DFT results

With DFT (PBEsol), we obtain for tetragonal ordered Si0.5Ge0.5C in P-4m2 a polycrystalline transverse sound velocity of 5.991 km/s and a Debye temperature (elastic) of 880.8 K.

With DFT (PBEsol), we obtain for SnPbCl4 in P-1 a static dielectric constant ε0 of 25.4.

With r²SCAN0, we obtain for hexagonal InGa2P3 in P6_3mc a calculated band gap Eg of 2.61 eV.

Calculations on monoclinic YBS3 in C2/m (+1.5% biaxial strain in the (001) plane) with r²SCAN+D3(BJ)-ATM yield a cell volume per atom of 18.2 Å3/atom.

Calculations on monoclinic LuBS3 in C2/m with TASK yield an electron band mass of 0.73 m_0.

Calculations on Sr2MnSnO6 in I4/m (+2.4% biaxial strain in the (001) plane) with DFT (PBEsol) yield a net spin moment of 0.30 μB/atom.

With PBEsol+DMFT, we obtain for rhombohedral V2S3 (vanadium(III) sulfide) in R-3c a largest long-lived d-shell local moment in the paramagnetic state of 0.925 Bohr magnetons, a largest instantaneous d-shell magnetic moment of 2.027 Bohr magnetons and an effective mass enhancement of 2.291.

In the lab, unstrained Zr3N4 (I-43d) shows a volume of 10.94 Å³/atom (diffraction). Calculations on c-zirconium(IV) nitride in I-43d (-0.5% biaxial strain in the (110) plane) with PET-OMat-S (machine-learned potential) yield a cell volume per atom of 11.1 Å3/atom.

With hybrid DFT (HSE06), we obtain for cubic Ti2NbAu in Fm-3m a calculated band gap Eg of 0.00 eV.

Calculations on tetragonal ZrVGa in P4/nmm (on the lattice of ZrVSi) with DFT (PBEsol) yield a lowest ω_opt(Γ) (< 0 if imaginary) of 117.6 cm^-1.

With BEEF-vdW, we obtain for Mg5Se4Te in R3m a calculated band gap Eg of 1.61 eV.

With N12, we obtain for tetragonal K2CaMgAs2 in P-4m2 (remark: without LO-TO splitting) a top zone-centre optical mode of 248 cm^-1.

Calculations on IrCu in R-3m with DFT (PBEsol) yield a ρ × λ (directional average) of 5.292 10⁻¹⁶ Ω m², a basal-plane ρλ of 5.012 10⁻¹⁶ Ω m², a product of resistivity and electron mean free path along the c direction of 5.957 10⁻¹⁶ Ω m², a Hill-averaged Poisson ratio of 0.319, a polycrystalline P-wave velocity of 5.056 km/s and a polycrystalline transverse sound velocity of 2.605 km/s.

With r²SCAN+D3(BJ)-ATM, we obtain for tetragonal LiBiTi2O6 in P4mm a cell volume per atom of 12.5 Å3/atom.

With DFT (r2SCAN), we obtain for orthorhombic Sr2NiO3 in Immm a ΔHf of -2.40 eV/atom.

Calculations on rhombohedral BeZn4Te5 in R3m with DFT (r2SCAN) yield an electron band mass of 0.13 m_0.